Calculated properties

Compound & Space group & Case & Functional & Remark & Result & observed \\
\hline
ordered GaP$_{0.5}$Sb$_{0.5}$ & No. 26 & - & hybrid DFT (HSE06) & - & average volume per atom 24.3 Å³/atom & - \\
ordered YSc$_{0.5}$Al$_{0.5}$N$_{2}$ & No. 12 & (010) surface, film 8.1 angstroms in thickness & DFT (r2SCAN) & - & calculated energy band gap 0.94 eV & - \\
ordered GaAs$_{0.25}$Sb$_{0.75}$ & No. 115 & Sb$_{\mathrm{As}}^{0}$ defect, 32-atom host supercell, chemical potentials taken from the elemental phases & r2SCAN+D3(BJ) & - & formation energy 0.31 eV & - \\
SrLaTeSe & No. 160 & V$_{\mathrm{Se}}^{0}$ defect, 28-site supercell & r2SCAN-L & - & electronic DOS in a window of about ±0.4 eV centered on the Fermi energy 0.545 states/eV per atom & - \\
MgLa$_{2}$O$_{4}$ (magnesium lanthanum oxide) & No. 64 & - & hybrid DFT (HSE06) & - & calculated energy band gap 4.85 eV & - \\
SrZnBiH (strontium zinc bismuth hydride) & No. 156 & (11$\bar{2}$0) surface, film 9.0 angstroms in thickness & hybrid DFT (HSE06) & - & electron affinity 2.64 eV & - \\
Ir7Cu & Fm-3m & Li substituting for Cu, 1 in 4 & DFT-PBEsol & - & substitution energy E$_{sub}$ -1.16 eV & - \\
TaPd3 & P21/m & - & DFT (r2SCAN) & - & average volume per atom 15.2 Å³/atom & TaPd3 (I4/mmm): volume = 15.01 Å³/atom (diffraction) \\
InBN$_{2}$ & No. 122 & C$_{\mathrm{N}}$ defect, 1 out of 16 & M08-SO & - & calculated gap between the highest occupied and lowest unoccupied levels 4.079 eV; total spin magnetic moment of the cell 1 μ_B; maximum site-projected spin moment 0.350 μ_B & - \\
C$_{3}$NH$_{5}$Br & No. 2 & 2D slab, 2 ML & r2SCAN+D3(BJ) & - & ionization potential (IP) 7.01 eV & - \\
GeSeTe & No. 24 & - & HSEsol & - & median ħω of optical transitions 4.214 eV & - \\
intermetallic Ta$_{2}$CoAl$_{3}$ & No. 194 & - & PET-OMat-S (machine-learned potential) & - & formation energy -0.40 eV/atom & - \\
intermetallic Nb$_{2}$W$_{2}$Mo & No. 42 & (110) surface, film 6.5 angstroms in thickness & hybrid DFT (HSE06) & doubtful: it includes the strain energy of another functional's geometry & surface formation energy 3.43 J/m2 & - \\
intermetallic Mg$_{7}$InCu$_{2}$Ga$_{2}$ & No. 23 & closely spaced dopants & DFT (r2SCAN) & doubtful & pair interaction energy E$_{int}$ (negative values indicate attraction) 0.189 eV & - \\
Ag$_{2}$CdSiSe$_{2}$Te$_{2}$ & No. 5 & B$_{\mathrm{Si}}$ defect, 1 out of 4 & DFT (r2SCAN) & - & calculated largest energy gap near the Fermi level 0.742 eV; calculated gap between the highest occupied and lowest unoccupied levels 0.000 eV & - \\
ordered In$_{0.625}$Al$_{0.375}$Sb & No. 38 & P$_{\mathrm{Sb}}$ defect (site 4 of 6), 1 out of 16 & mBEEF & - & calculated largest energy gap near the Fermi level 0.487 eV; calculated gap between the highest occupied and lowest unoccupied levels 0.487 eV & - \\
intermetallic Ti$_{6}$ZnBi & No. 200 & Bi$_{\mathrm{Zn}}^{0}$ defect, 32-site supercell & DFT-PBEsol & - & electronic DOS in a window of about ±0.4 eV centered on the Fermi energy 1.401 states/eV per atom & - \\
Ag$_{2}$CuSbS$_{4}$ & No. 121 & Se$_{\mathrm{S}}$ defect, 1 out of 16 & DFT (r2SCAN) & - & substitution energy E$_{sub}$ 0.15 eV & - \\
HfSnPtS$_{6}$ (hafnium tin platinum sulfide) & - & Al$_{\mathrm{Pt}}$ defect in a sheet, 1 out of 4 & N12 & doubtful: it includes the strain energy of another functional's geometry & substitution energy E$_{sub}$ -0.59 eV & - \\
intermetallic Fe$_{4}$CoPd$_{2}$Ni & No. 123 & - & DFT-PBEsol & - & electronic DOS in a window of about ±0.4 eV centered on the Fermi energy 0.956 states/eV per atom; spin polarisation of the electronic states near the Fermi level -44.46 %; maximum site-projected spin moment 2.698 μ_B & - \\
MoMnGaC & P-3m1 & (11-20) surface, 4.4 Å film & r2SCAN+rVV10 & - & electronic DOS in a window of about ±0.2 eV centered on the Fermi energy 0.433 states/eV per atom; spin polarisation of the electronic states near the Fermi level -3.18 %; maximum site-projected spin moment 3.128 μ_B & - \\
Mo$_{2}$AsP$_{2}$ & No. 8 & - & DFT (r2SCAN) & - & average distance from P to its 4 nearest neighbors 2.397 Å; average distance from As to its 4 nearest neighbors 2.477 Å & - \\
Ti$_{4}$O$_{5}$ (titanium oxide) & No. 87 & (001) surface, film 4.1 angstroms in thickness & DFT-PBEsol & - & calculated energy band gap 0.00 eV & - \\
WTi$_{2}$O$_{6}$ (tungsten titanium oxide) & No. 21 & - & DFT (r2SCAN) & - & electronic DOS in a window of about ±0.4 eV centered on the Fermi energy 0.307 states/eV per atom; spin polarisation of the electronic states near the Fermi level 40.21 %; maximum site-projected spin moment 0.566 μ_B & - \\
KCa$_{2}$O$_{6}$I & No. 146 & Ca$_{\mathrm{I}}^{0}$ defect, 40-atom host supercell, chemical potentials taken from the elemental phases & DFT (r2SCAN) & doubtful & formation energy 2.61 eV & - \\
Rb$_{2}$CoI$_{4}$ (rubidium cobalt iodide) & No. 11 & - & DD-RSH-CAM & - & calculated largest energy gap near the Fermi level 5.405 eV; calculated gap between the highest occupied and lowest unoccupied levels 5.405 eV; maximum site-projected spin moment 2.780 μ_B & - \\
ordered Sc$_{1.5}$Al$_{0.5}$N & No. 194 & - & DFT-PBEsol & - & electronic DOS in a window of about ±0.4 eV centered on the Fermi energy 0.385 states/eV per atom & - \\
V$_{4}$AuSiC$_{2}$ & No. 187 & neutral antisite vanadium on the Au sublattice, 32-site supercell & DFT (r2SCAN) & - & electronic DOS in a window of about ±0.4 eV centered on the Fermi energy 0.674 states/eV per atom & - \\
CaH$_{2}$CdO$_{2}$Cl$_{2}$ & No. 156 & - & MGGAC & - & calculated largest energy gap near the Fermi level 4.324 eV; calculated gap between the highest occupied and lowest unoccupied levels 4.324 eV & - \\
intermetallic Ba$_{5}$Sr$_{2}$Au$_{2}$ & No. 164 & - & MACE-MPA-0 (machine-learned potential) & - & frequency of the lowest Γ-point optical mode (negative values denote imaginary frequencies) 13.52 cm⁻¹ & - \\
Sc3GeTe2 & C2/c & Sb substituting for Ge, 1 in 6 & hybrid DFT (HSE06) & doubtful: it includes the strain energy of another functional's geometry & substitution energy E$_{sub}$ -0.13 eV & - \\
Cd$_{2}$HgZn$_{3}$S$_{6}$ (cadmium mercury zinc sulfide) & No. 6 & Cd$_{\mathrm{Zn}}^{0}$ defect (site 1 of 3), 24-site supercell & hybrid DFT (HSE06) & - & calculated largest energy gap near the Fermi level 1.979 eV; calculated gap between the highest occupied and lowest unoccupied levels 1.979 eV & - \\